Simulation summary

Task: estimate the HSE06 result for carbon at the nitrogen position in aluminum nitride (AlN) (charge +1, spin 1, about C1 symmetry, nucleus: N with 4 Al at 1.85 to 1.92 Å, 3.14 Å from the atom with the most spin, mean of 2 alike).
Answer: ¹⁴N isotropic hyperfine coupling constant 1.87 MHz, dipolar hyperfine coupling T of ¹⁴N (A∥ = A_iso + 2T) 1.54 MHz, CQ(¹⁴N) 0.38 MHz, EFG asymmetry parameter η 0.55, spin density integrated over the atom's Voronoi cell 0.052 electrons and s-orbital spin population in the atom's PAW sphere 0.002 electrons

Task: estimate the LAK on r²SCAN geometries result for an O atom (bonded to 3 In and 1 Ga; 3.29 Å from the defect) at interstitial H (charge +1; as a hydroxyl; nearest metals Zn at 2.4 Å, Zn at 2.5 Å, In at 2.7 Å, Ga at 2.7 Å and Zn at 2.8 Å) in amorphous InGaZnO4 cooled from the melt at 3 K/ps (remark: such values missed their lab check; a learned potential made the glass; includes a lasting rearrangement of the glass).
Answer: ¹⁷O C_Q -2.51 MHz

Q: What does optB88-vdW//rev-vdW-DF2 give for the (001) surface of IrSi in Pnma (outer planes as cut: Si/Si/Ir/Ir at depths of 0.0/0.8/1.7/2.3 Å, axes: 5.6 × 3.3 × 6.3 Å) (remark: not checked against measurements)?
A: The E_vac − EF is 5.03 eV.
In the lab, IrSi (Pnma) shows a work function of 5.08 eV (photoemission in UHV).

Task: estimate the LAK on r²SCAN geometries result for a Zn atom (neighbours O at 1.95, 1.96, 1.97 and 2.07 Å; nearest metal Zn at 2.93 Å; 2.36 Å from the defect) at an O vacancy (charge +2; the missing O was bonded to 2 In and 2 Zn; nearest metals In at 2.2 Å, Zn at 2.3 Å, Zn at 2.4 Å, In at 2.5 Å and In at 3.4 Å) in a-InGaZnO (In:Ga:Zn = 4:2:3) (remark: such values missed their lab check; a learned potential made the glass).
Answer: C_Q(⁶⁷Zn) 37.9 MHz and EFG asymmetry parameter η 0.10

Q: What does optB88-vdW//rev-vdW-DF2 give for the surface reaction cyclo[CH(SiH2)CHCHCHCH]* → cyclo[CH(SiH)CHCHCHCH]* + H* on a C54-TiSi2(111) surface terminated by Si (remark: not checked against measurements)?
A: The reaction energy with each species adsorbed separately is -0.24 eV.

Q: What does harmonic transition-state theory on r²SCAN+rVV10//rev-vdW-DF2 give for the dissociation of adsorbed SiCH3 into adsorbed CH3 and Si on Cu(111) (remark: the same calculation in rev-vdW-DF2 missed its lab check on barriers)?
A: The log10(kf/s⁻¹) at 200 °C is -4.3, the log10(kf/s⁻¹) at 300 °C is -1.3, the log10(kf/s⁻¹) at 400 °C is 0.8 and the log10 of the backward rate constant in site⁻¹ s⁻¹ at 300 °C and unit coverages is 8.4.

Q: What does PBEsol on HSE06 geometries give for a hafnium–oxygen divacancy in monoclinic hafnium oxide (charge -3, spin 1/2, on the O site with 3 Hf at a mean 2.08 Å, about C1 symmetry, nucleus: O with 4 Hf at 2.15 to 2.23 Å, 2.23 Å from the atom with the most spin) (remark: the sign means little, as η is near 1)?
A: The CQ(¹⁷O) is -0.56 MHz.

Task: estimate the harmonic transition-state theory on rev-vdW-DF2 result for CF_ad → Cad + F_ad on the (211) surface of Ir (remark: this method missed its lab check on barriers).
Answer: log10(kf/s⁻¹) at 200 °C 2.5, log10(kf/s⁻¹) at 300 °C 4.4, log10(kf/s⁻¹) at 400 °C 5.7 and log10 of the backward rate constant in site⁻¹ s⁻¹ at 300 °C and unit coverages 2.6

Task: estimate the HSE06 result for aluminum at the hafnium position neighboring fluorine at the oxygen position in ordered Hf0.5Zr0.5O2 in Pc (an ordered alloy, in its lowest form at each charge) (remark: the supercell may bias an open shell's anisotropy; not checked against measurements).
Answer: CTL (-1/-2) referenced to the valence band edge, cell volume changed hydrostatically by -1.5% 5.512 eV, CTL (-1/-2) referenced to the valence band edge, cell volume changed hydrostatically by +1.5% 5.419 eV, ε(-1/-2) − E_VBM at +2% biaxial (001) strain 5.475 eV, thermodynamic transition level ε(-1/-2) relative to the valence band maximum, uniaxial stress along [100] giving -1% strain 5.440 eV and thermodynamic transition level ε(-1/-2) relative to the valence band maximum, uniaxial stress along [100] giving +1% strain 5.486 eV

Task: estimate the B2GP-PLYP-D3(BJ)//ωB97X-D3(BJ) result for the gas-phase dissociative ionization e⁻ + ScCp3 → ScCp2 + Cp⁺ + 2 e⁻ (remark: not checked against measurements).
Answer: reaction threshold energy from thermochemistry at 0 K 11.47 eV

Task: estimate the ωB97M-V//ωB97X-D3(BJ) result for the gas-phase dissociation InHMe⁻ → InMe⁻ + H (remark: not checked against measurements).
Answer: energy change on dissociation at 0 K 2.57 eV

Q: What does B2GP-PLYP-D3(BJ)//ωB97X-D3(BJ) give for the gas-phase dissociative electron attachment e⁻ + Y(EtCp) → Y + EtCp⁻ (remark: not checked against measurements; a ground state's spin is unsure; an atom's spin-orbit lowering may be too small)?
A: The reaction threshold energy from thermochemistry at 0 K is 2.45 eV.

Task: estimate the RPBE//r²SCAN+rVV10 result for the reaction WF6 → WF5* + F* (with further changes of bonds) on model Ru native oxide: disordered RuO2 overlayer on Ru(0001), 3.8 OH per nm² (1.57 nm² cell) (remark: not checked against measurements; its electronic state is in doubt; one patch of a glass that a learned potential made; other bonds change too).
Answer: reaction energy from the separated reactants to the adsorbed products, with the surface annealed -0.38 eV

Task: estimate the HSE06 ΔSCF result for an O atom (bonded to 2 Si at 1.62 to 1.66 Å with an angle of 142°; 3.3 Å from the defect's centre; 0.9 Å into the amorphous SiO2 from the interface) at a Si dangling bond (backed by three Si, a centre of the Pb family) (charge 0; spin moment 1 μB; 0.8 Å into the Si from the interface) in a stack of SiO2 film on the Si(110) substrate (remark: atoms' shifts narrowly missed their lab check; one small model of the interface; the mean of any spin-split line).
Answer: O 1s XPS peak shift toward higher binding energy from the average position inside the amorphous SiO2 before the defect is introduced -0.88 eV

Task: estimate the r²SCAN+rVV10 result for the reaction Si-H + CH3OH → Si-OCH3 + H2 of one molecule with one Si-H bond in SiN:H (amorphous, H content 20 at.%, model Si44N62H26) (at one 1.47 Å bond picked as typical, with the attacked Si bonded to H at 1.47, N at 1.69, N at 1.70 and N at 1.71 Å, and the leaving H to 1 Si, in the product) (remark: the glass is a bond-switching model).
Answer: d(Si–O) between the attacked atom and the O from the molecule 1.65 Å

Q: What does PBEsol give for the bcc Mo(110) / Pd3Si-terminated Fe2P-type Pd2Si(0001) junction (listed from the bottom up, matched at 21:4 surface cells, strained by up to 1.6%, each crystal's close-packed rows turned from the last one's by 14°) (remark: the same calculation in r2SCAN missed its lab check; an idealized interface)?
A: The work of adhesion of Pd2Si on Mo is 3.78 J m⁻².

Q: What does PBEsol ΔSCF on r²SCAN+rVV10 geometries give for a Hf atom (in Cl3Hf; bonded to 3 Cl, and to 2 O of the surface) of the adsorbed product of the step O-H* + HfCl4 → O-HfCl3* + HCl on Ge(100)-(2×1), with one OH and one H on each dimer, and every OH on the same side of the row (coverage 0.78 per nm²) (remark: its lab check passed, but had no case like this; its calibration, in a metal, may not carry over; the product may have lower forms; less sure, as electrons probably drifted into a level that the hole pulls down; less sure for a transition metal in a compound)?
A: The binding energy Eb of the hafnium 4f7/2 level with respect to the vacuum level of the surface without adsorbates (calibrated to one measured line) is 20.99 eV.

Task: estimate the rev-vdW-DF2 result for Sc(CH3NCH2)(N(CH3)2)2 adsorbed on Sc/Si-terminated ScSi(010) (axes c < a < b) (remark: the program warned about an electronic state).
Answer: maximum C-N bond length within the adsorbate 1.47 Å

Q: What does r²SCAN+rVV10 give for polar Pca2₁ ZrO2 containing Cd on 9.38% of cation sites together with compensating O-site vacancies on 4.69% of O sites (stress-free, one quasi-random Zr29Cd3O61 cell) (remark: the polar phase is strongly distorted)?
A: The average Bader charge of Cd is 1.34 e, the average Bader charge of Zr is 2.68 e and the average Bader charge of O is -1.34 e.

Q: What does CCSD(T)//ωB97X-D3(BJ) give for the gas-phase dissociative electron attachment e⁻ + SnMe(NH2)3 → Sn(NH2)3 + CH3⁻ (remark: not checked against measurements)?
A: The reaction threshold energy from thermochemistry at 0 K is 2.80 eV.

Task: estimate the HSE06 on r²SCAN+rVV10 geometries result for tetragonal (P42/nmc) ZrO2 with Pb on 9.38% of the cation sites and compensating vacancies on 4.69% of the O sites (stress-free, one quasi-random Zr29Pb3O61 cell) (remark: not checked against measurements; the tetragonal cell is distorted, and is tetragonal only on average).
Answer: highest occupied energy level vs. that of the polar Pca2_1 polymorph, aligned on the anions 0.23 eV and E_CBM − E_CBM(polar Pca21 phase), aligned at the anions 0.49 eV

Q: What does optB88-vdW//r²SCAN+rVV10 give for MoCl5 adsorbed on a full inhibitor layer of dichlorodimethylsilane (bound by SiMe2Cl2 + H* → SiC2H6Cl* + HCl; 2.8 per nm²), less one molecule per cell, on a-SiO2 slab with 4.1 surface OH per nm² (1.45 nm² cell) (remark: not checked against measurements; one patch of a glass that a learned potential made; the slab has a lower form)?
A: The ΔE_ads for the molecularly adsorbed state (negative = stable) is -0.86 eV.

Task: estimate the r²SCAN result for an O atom (bonded to 1 In, 1 Ga and 2 Zn; 3.36 Å from the defect) at interstitial H (charge +1; as a hydroxyl; nearest metals Ga at 2.3 Å, Ga at 2.3 Å, Zn at 2.4 Å, Zn at 2.5 Å and In at 2.6 Å) in a-InGaZnO (In:Ga:Zn = 2:2:1) (remark: not checked against measurements; a learned potential made the glass; includes a lasting rearrangement of the glass; without the cell's charged background, about 0.2 eV higher per unit of positive charge; with the core hole its sign may differ).
Answer: initial-state O 1s core-level shift (CLS) from the mean O binding energy in the defect-free film -0.09 eV and initial-state O 1s core-level binding energy shift relative to the same atom in the defect-free structure -0.12 eV

Task: estimate the B2GP-PLYP-D3(BJ)//ωB97X-D3(BJ) result for the gas-phase dissociative ionization e⁻ + SiH2Me2 → SiH2Me + CH3⁺ + 2 e⁻ (remark: not checked against measurements).
Answer: reaction threshold energy from thermochemistry at 0 K 13.52 eV